Simulation summary

Q: What does HSE06 hybrid DFT give for α-CdSO4 (Pmn21)?
A: The computed least direct gap is 5.70 eV.

Task: estimate the HSE06 hybrid DFT result for F6 Hf1 Li2 (P-31m).
Answer: computed least direct gap 10.02 eV

Task: estimate the HSE06 hybrid DFT result for Cd4Se3S (Pmn21).
Answer: computed least direct gap 1.72 eV and computed band gap with spin-orbit coupling 1.62 eV

Q: What does HSE06 hybrid DFT give for Hg2Nb2O7 pyrochlore?
A: The computed least direct gap is 2.65 eV, the computed band gap with spin-orbit coupling is 1.99 eV, the density is 8.13 g/cm³ and the energy above competing phases is 4 meV/atom.
Experiment gives it a band gap of 1.8 eV.

Q: What does HSE06 hybrid DFT give for In2 Mg1 Te4 (I-4)?
A: The computed least direct gap is 2.02 eV and the computed band gap with spin-orbit coupling is 1.71 eV.

Q: What does HSE06 hybrid DFT give for CsNdHgTe3 (Cmcm) (remark: 4f levels left out)?
A: The computed least direct gap is 1.70 eV and the computed band gap with spin-orbit coupling is 1.48 eV.

Q: What does HSE06+D3 give for Se2 Zr1 (P-3m1)?
A: The computed least direct gap is 1.56 eV, the computed band gap with spin-orbit coupling is 0.42 eV, the density is 5.81 g/cm³ and the energy above competing phases is -86 meV/atom.
As measured, it has a smallest direct gap of 1.61 eV, an optical gap of 1.2 eV (nominal composition, actually Se-deficient, optical measurements) and a density of 5.48 g/cm³ (hexagonal).

Task: estimate the HSE06 hybrid DFT result for Au1 Ba2 In1 O4 (P4/mmm).
Answer: computed least direct gap 3.20 eV

Q: What does HSE06 hybrid DFT give for Ba1 K1 O4 V1 (Pnma)?
A: The computed least direct gap is 5.66 eV.

Q: What does HSE06 hybrid DFT give for cubic CaSiO3 perovskite (Pm-3m)?
A: The computed least direct gap is 6.98 eV, the density is 4.25 g/cm³ and the energy above competing phases is 226 meV/atom.
As measured, it has a density of 4.25 g/cm³ (perovskite).

Q: What does HSE06 hybrid DFT give for diopside (CaMgSi2O6)?
A: The computed least direct gap is 7.08 eV.

Task: estimate the HSE06 hybrid DFT result for Cd2 Cu1 Ga1 Te4 (Pmn21).
Answer: computed least direct gap 1.39 eV and computed band gap with spin-orbit coupling 1.13 eV

Q: What does HSE06 hybrid DFT give for zinc-blende BeSe (F-43m)?
A: The computed least direct gap is 5.43 eV, the computed band gap with spin-orbit coupling is 3.32 eV, the density is 4.28 g/cm³ and the energy above competing phases is -939 meV/atom.
Experiment gives it a smallest direct gap of 5.5 eV (zincblende, direct gap at zone centre), a band gap of 4.3 eV (adamantine, 300 K) and a density of 4.315 g/cm³ (sphalerite).

Task: estimate the r2SCAN+rVV10 result for kesterite Ag2ZnGeS4 (I-4).
Answer: computed least direct gap 1.45 eV
In the lab, Ag2ZnGeS4 (tetragonal, I-42m) shows a band gap of 2.5 eV.

Task: estimate the HSE06+D3 result for chalcopyrite-type LiPN2.
Answer: computed least direct gap 5.97 eV, density 3.07 g/cm³ and energy above competing phases -227 meV/atom

Task: estimate the HSE06 hybrid DFT result for ilmenite-type MgMnO3.
Answer: computed least direct gap 4.24 eV